Simulation summary

| crystal | symmetry | system | functional | remark | result | lab value |
|---|---|---|---|---|---|---|
| 3R-niobium disulfide | - | - | r2SCAN+D3(BJ) | without LO-TO splitting | ω_max(Γ) 392 cm-1 | highest zone-centre phonon = 450 cm⁻¹ (3-layer polytype, Raman spectroscopy) |
| beryllium peroxide | Pa-3, no. 205 | - | ωB97X | - | calculated band gap 12.40 eV | - |
| SnSi₃ | Cm, no. 8 | under biaxial strain of +3% in the (001) plane, other dimensions fixed | r2SCANh | - | calculated band gap 1.01 eV | - |
| Mn₄BC | I422, no. 97 | - | LDA | doubtful: it includes the strain energy of another functional's geometry | formation energy referenced to the I4/mcm phases of Mn₂B and Mn₂C -88.96 meV atom⁻¹ | - |
| Mg₂MnHgTe₄ | P3m1, no. 156 | - | WC | not the ground state | net magnetization 0.62 Bohr magnetons per atom | - |
| CoPdSn₂ | P-3m1, no. 164 | - | PBEsol | - | E_f -0.31 eV per atom | - |
| InGa₄As₃Sb₂ | R3m, no. 160 | - | LAK | - | calculated band gap 0.00 eV | - |
| AlB7N8 | P3m1 | +0.5% biaxial strain in the (0001) plane | PBEsol | - | lowest ω_opt(Γ) (< 0 if imaginary) 128.2 cm-1; lattice thermal conductivity at 300 K, averaged over x, y and z 247.7 W m⁻¹ K⁻¹; lattice contribution to the thermal conductivity normal to the c axis at 300 K 318.1 W m⁻¹ K⁻¹; lattice thermal conductivity in the c direction at 300 K 106.9 W m⁻¹ K⁻¹; lattice thermal conductivity (κxx + κyy + κzz)/3 at 300 K with one isotope per element 326.9 W m⁻¹ K⁻¹ | - |
| Y₆WO₁₂ | R-3, no. 148 | under uniaxial strain of +2.4% in the [0001] direction | PET-MAD-S 1.6 (machine-learned potential) | without LO-TO splitting | ω_max(Γ) 774 cm-1 | - |
| ScCu₄In | F-43m, no. 216 | - | PET-OMAD-S (machine-learned potential) | - | lowest ω_opt(Γ) (< 0 if imaginary) 93.34 cm-1 | - |
| Sc₂GaN₃ | I4/mmm, no. 139 | pressure: 6 GPa | HSE06 | - | calculated min. direct gap 1.526 eV | - |
| ZnBiInS4 | Imma | - | PBEsol | - | elastic-constant Debye temperature TD 248.8 K | - |
| CaTiTeO₆ | P312, no. 149 | - | PBEsol | - | c13 56.31 GPa; c33 113.2 GPa; c44 42.94 GPa; Hill-averaged Poisson ratio 0.296; polycrystalline P-wave velocity 6.197 km/s; polycrystalline transverse sound velocity 3.336 km/s | - |
| Y₂CoNiSe₆ | R-3, no. 148 | - | WC | - | electronic density of states near the Fermi level (within about 0.4 eV) 0.606 states/eV per atom | - |
| Ca₃La₂ | R-3m, no. 166 | - | PET-OMat-S (machine-learned potential) | - | atomic volume 40.2 Å³/atom | - |
| SrCa₂In₂As₄ | C2/m, no. 12 | - | WC | doubtful: it includes the strain energy of another functional's geometry | E_f -0.84 eV per atom | - |
| cesium selenide | Fm-3m, no. 225 | in the Cs₂S lattice | HSE06 | - | calculated band gap 2.85 eV | - |
| CaIr2Al3 | P4/mmm | - | HSE06 | without LO-TO splitting | ω_max(Γ) 423 cm-1 | - |
| Ca₂PtO₄ | Pbam, no. 55 | - | HSE06 | - | atomic volume 12.5 Å³/atom | - |
| rocksalt calcium oxide | Fm-3m, no. 225 | - | r2SCAN+D4 | - | ε∞ (isotropic average) 3.525; static refractive index n(0) averaged over directions 1.878; extraordinary minus ordinary refractive index 0.000 | electronic permittivity = 3.4 (rock salt), refractive index = 1.837 (cubic, 293 K) |
| Li₂CdGeSe₂Te₂ | C2, no. 5 | - | r²SCAN | doubtful: it includes the strain energy of another functional's geometry | E_f -0.75 eV per atom | - |
| Pd2Ni3In3 | P-62m | - | AM05 | doubtful: it includes the strain energy of another functional's geometry | E_f -0.14 eV per atom | - |
| Cs2CdO2 | I4/mmm | - | r2SCAN+rVV10 | - | atomic volume 27.6 Å³/atom | - |
| BaScPd₂Ga₂ | P-3m1, no. 164 | - | r²SCAN | - | electron-phonon resistivity at 300 K 48.4 uOhm cm | - |
| HfTi₂Al₄ | I4/mmm, no. 139 | - | PET-OMAD-S (machine-learned potential) | - | lowest ω_opt(Γ) (< 0 if imaginary) 102.6 cm-1 | - |
| Ti2AlN | P63/mmc | +3.38% shear strain between [0001] and [11-20] | PBEsol | - | electronic density of states near the Fermi level (within about 0.2 eV) 0.456 states/eV per atom; strain energy 6.186 meV atom⁻¹; shearing stress 4.554 GPa | - |
| HfSn3S6Se2 | R-3m | - | TASK | - | calculated min. direct gap 1.447 eV | - |
| lead tetrafluoride | Fdd2, no. 43 | in the ZrF₄ lattice | PBEsol | - | calculated min. direct gap 1.701 eV | - |
| ScTiMn₄ | F-43m, no. 216 | - | MS1 | doubtful | net magnetization 0.57 Bohr magnetons per atom | - |
| CaMgPd₂Si₂ | P-3m1, no. 164 | - | r²SCAN | - | phonon-limited basal-plane resistivity at 300 K 12.49 uOhm cm; c-axis resistivity due to electron-phonon scattering at 300 K 101.2 uOhm cm; electron-phonon coupling parameter 0.576; electron mean free path at 300 K 7.643 nm | - |
| PbGeS₂Se₂ | C2/m, no. 12 | - | HSE06 | - | calculated band gap 0.00 eV | - |
| La₂AuAg₃ | Pmm2, no. 25 | - | PBEsol | - | elastic-constant Debye temperature TD 171.9 K | - |